Calculated properties

With PBE+D3(BJ), we obtain for CuAlCl2Br2 (space group Cm) an atomic volume of 23.2 Å^3/atom.
Calculations on boron nitride (space group P-6m2) (+3% biaxial strain in the (0001) plane) with GW (G0W0 from PBE) yield a calculated VBM–CBM gap of 5.71 eV. Experiment gives unstrained BN (P-6m2) an optical gap of 6.04 eV (deep-UV cryogenic micro-photoluminescence of the exciton).
With PBE, we obtain for LaY2LuO6 (space group P3m1) (+4.5% uniaxial strain along [0001], other dimensions held) (remark: doubtful) a ΔE vs. the undeformed cell of 12.92 meV atom⁻¹.
Calculations on InGaSe2 (space group P4/mmm) (+4.5% biaxial strain in the (001) plane) with PBEsol (remark: without LO-TO splitting) yield a highest-frequency Γ mode without LO–TO splitting of 184 1/cm.
With PBEsol, we obtain for SnCd3O4 (space group P3m1) a density of 6.526 g cm⁻³, a nearest-neighbor distance averaged over all atoms of 2.181 Å, a unit cell dimension a of 3.743 Å, a lattice parameter c of 10.90 Å and an avg. NN distance at the Cd site (4 neighbors) of 2.285 Å.
With HSE06, we obtain for RbAuBr3 (space group C2/m) a calculated VBM–CBM gap of 1.23 eV.
With LDA, we obtain for tellurium-I (-1% biaxial strain in the (0001) plane) (remark: without LO-TO splitting) a highest-frequency Γ mode without LO–TO splitting of 123 1/cm. Measurements on unstrained Te (crystalline tellurium (helical chains), P3121) find a highest zone-centre phonon of 144 cm⁻¹ (Raman spectroscopy).
With PBE, we obtain for TlGaTe2 (space group P4/mmm) an atomic volume of 31.7 Å^3/atom. In experiments on TlGaTe2 (I4/mcm), the volume is 30.48 Å³/atom (diffraction).